Calculations on RbScGeBr6 [P312] with HSE06 hybrid DFT yield a calculated width of the largest electronic gap close to EF of 3.872 eV and a calculated energy gap between occupied and unoccupied states of 3.872 eV. Calculations on Rb3TaS2Se2 [Fmm2] with DSH yield a calculated width of the largest electronic gap close to EF of 4.495 eV and a calculated energy gap between occupied and unoccupied states of 4.495 eV. With HSE06 hybrid DFT, we obtain for substitutional nickel on the copper site in AgCuHgGeS4 [I-4] (1 in 4) a calculated width of the largest electronic gap close to EF of 0.683 eV, a calculated energy gap between occupied and unoccupied states of 0.683 eV, a total magnetic moment per cell of 1 Bohr magnetons and a maximum spin magnetic moment on a single atom of 0.920 Bohr magnetons. Calculations on substitutional gadolinium on the yttrium site (site 2 of 2) in h-yttrium indate (1 in 6) with DSH yield a calculated width of the largest electronic gap close to EF of 4.700 eV, a calculated energy gap between occupied and unoccupied states of 4.700 eV, a total magnetic moment per cell of 7 Bohr magnetons and a maximum spin magnetic moment on a single atom of 6.921 Bohr magnetons. In experiments on undoped YInO3 (P63cm), the band gap is 3.8 eV (powder, diffuse reflectance edge). Calculations on MgScSnN3 [Cc] with GGA-PBEsol yield a calculated width of the largest electronic gap close to EF of 2.138 eV and a calculated energy gap between occupied and unoccupied states of 2.138 eV. With DFT-LDA, we obtain for substitutional zinc on the thallium site (site 2 of 2) in dithallium oxide [R-3m] (1 in 16) a calculated width of the largest electronic gap close to EF of 0.270 eV and a calculated energy gap between occupied and unoccupied states of 0.000 eV. With HSE06 hybrid DFT, we obtain for tantalum dioxide fluoride [Imma] a calculated width of the largest electronic gap close to EF of 4.090 eV and a calculated energy gap between occupied and unoccupied states of 4.090 eV. As measured, TaO2F (perovskite-type with empty A site, Pm-3m) has a band gap of 4.1 eV (powder, diffuse reflectance). Calculations on GdVO4 [I41/amd] with DD-RSH-CAM yield a calculated width of the largest electronic gap close to EF of 5.846 eV, a calculated energy gap between occupied and unoccupied states of 5.846 eV and a maximum spin magnetic moment on a single atom of 6.920 Bohr magnetons. Calculations on substitutional sulfur on the oxygen site (1-fold site) in trisilver arsenate [R3c] (1 in 16) with HSEsol yield a calculated width of the largest electronic gap close to EF of 1.473 eV and a calculated energy gap between occupied and unoccupied states of 1.473 eV. Experiment gives undoped Ag3AsO4 (P-43n) a band gap of 1.55 eV (powder, diffuse reflectance). With B1WC, we obtain for Sc3Ga3Al2N8 [Cmm2] a calculated width of the largest electronic gap close to EF of 3.655 eV and a calculated energy gap between occupied and unoccupied states of 3.655 eV. With DD-r²SCANH, we obtain for a neutral C vacancy (3-fold site) in K3CuC4N4 [R3c] (48-atom cell) (remark: doubtful) a calculated width of the largest electronic gap close to EF of 5.704 eV. Calculations on a neutral native oxygen interstitial in KTe3O6F [R-3] (44-atom cell) with GGA-PBEsol yield a calculated width of the largest electronic gap close to EF of 2.350 eV and a calculated energy gap between occupied and unoccupied states of 2.350 eV.